Computed values

compound  symmetry  functional  volume [Å³/atom]  lab value
Ba2SrPt  P3m1  r²SCAN  48  -
Ca2O6ScTa  P21/c  r²SCAN  12  -
α-zirconium nitride bromide  -  HSE06+D3  21  volume 21.37 Å³/atom (diffraction)
HgO7SSe  P21  r²SCAN  16  -
InRh2Zr2  P4/mbm  r²SCAN  19  -
Ba2NiSi  P-6m2  r²SCAN  30  -
C15 CaIr2  -  r²SCAN  18  -
BPt3  P-31m  r²SCAN  14  -
Zn3S2F2  C2/c  r2SCAN+rVV10  16  -
LaAgSi  P-6m2  r²SCAN  24  -
CHA-type silica  -  r²SCAN  22  SiO2 (P3121): volume 12.58 Å³/atom (diffraction)
MgAl2Si2  P-3m1  r²SCAN  19  -
B2Ir2Os  I4/mmm  r²SCAN  11  -
Ge2PdRh  P21/c  r²SCAN  16  -
CsTaNbS4  Pmm2  r²SCAN  25  -
calcium hexafluorosilicate (CaSiF6)  R-3  HSE06+D3  13  -
B2Rh2Sr  Fddd  r²SCAN  15  volume 15.02 Å³/atom (diffraction)
Cs2O4PdPt2  C2/m  r2SCAN+rVV10  20  -
CuNiTi  I4mm  r²SCAN  13  -
L12 InLa3  -  r2SCAN+rVV10  32  volume 32.88 Å³/atom (diffraction)
BaPt  P63/mmc  PBE  31  volume 30.01 Å³/atom (293 K, diffraction)
ThCuAsO  P4/nmm  r2SCAN+rVV10  16  -
Bi2F3N  P-4m2  r2SCAN+rVV10  15  -
boron nitride (BN)  P63/mmc  HSE06+D3  9  volume 9.04 Å³/atom (diffraction)